At the mBEEF level, AgBi2F8 (C2/m, no. 12) shows a calculated E_gap of 0.00 eV.
According to HSE06, Mn2Ga5 (P4/mbm, no. 127) (-4.5% biaxial strain in the (001) plane, other dimensions held) has a calculated E_gap of 0.00 eV.
At the MN12-SX level, ZnCN2 (R-3m) (+2% uniaxial strain along [1-100]) shows a calculated E_gap of 3.36 eV. Experiment gives unstrained ZnCN2 (I-42d) a band gap of 4.32 eV (indirect gap).
At the B3PW91 level, CTe2 (P42/mnm) (at 1.5 GPa) shows a calculated E_gap of 1.29 eV.
At the GAM level, Pt3Ni4Si (P4/mmm, no. 123) (at 9 GPa) shows a calculated E_gap of 0.00 eV.
According to rev-vdW-DF2, RbScTe2 (P63/mmc) has a calculated E_gap of 0.83 eV.
At the AM05 level, Ru2SiGe (P21, no. 4) (remark: doubtful: the gap is so narrow that the bands may be crossed or inverted) shows a calculated E_gap of 0.12 eV. Experiment gives RuSi0.5Ge0.5 (alloy, P213) a band gap of 0.2 eV (electrical transport).
According to optB88-vdW, Zr2PdSi2 (Immm, no. 71) has a calculated E_gap of 0.00 eV.
At the MS2 level, Mg2Sc2O5 (P63/mmc, no. 194) shows a calculated E_gap of 3.27 eV.
According to SCAN, ZnTe (Pnma) has a calculated E_gap of 1.54 eV. In experiments on ZnTe (F-43m), the band gap is 2.26 eV (298 K).
At the mTASK level, GaAl6NP6 (Cm, no. 8) shows a calculated E_gap of 2.01 eV.
At the HSE06+D3 level, AlGaS2Se (Cmc21, no. 36) (-0.8% biaxial strain in the (010) plane) shows a calculated E_gap of 3.30 eV.